Simulation summary

crystal; space group; system; theory; remark; computed lowest direct bandgap [eV]; lab value
tetragonal Cs₃KS₂; #115; -; vdW-DF; -; 1.932; -
triclinic Ga₂MgS₂SeTe; #1; -; mBJ; -; 2.932; -
cubic Al₂HfRu; #216; on the lattice of TiRuAl2; WC; -; 0.237; -
trigonal AlSSbSi; #156; -; PBEsol0; -; 2.031; -
trigonal bismuth sulfoiodide; #156; -; vdW-DF3-opt1; -; 1.880; BiSI (Pnma): smallest direct gap 1.63 eV (room-temperature photoluminescence peak)
tetragonal BrCs₂INa₂O; #107; -; DFT (r2SCAN); -; 2.034; -
trigonal tin(II) iodide; #156; +3.38% shear strain between [0001] and [1-100]; DD-RSH-CAM; -; 2.619; SnI2 (layered 2H-PbI2 type (1T) monolayer, P-3m1): band gap 2.9 eV (monolayer, film, scanning tunnelling spectroscopy)
orthorhombic potassium cuprate(III); #63; -; MS2; -; 1.877; -
In3Al3As2Sb4; P3m1; -; r2SCANh+SOC; -; 0.178; -
rhombohedral HfS₇SeSn₃; #160; -; hybrid DFT (HSE06); -; 1.580; -
monoclinic magnesium metavanadate; #12; -; evGW0@r2SCAN; doubtful: a label or description may not fit the structure that was computed; 5.596; -
monoclinic Ge₆S₅Se; #12; -; r2SCAN50; -; 1.683; -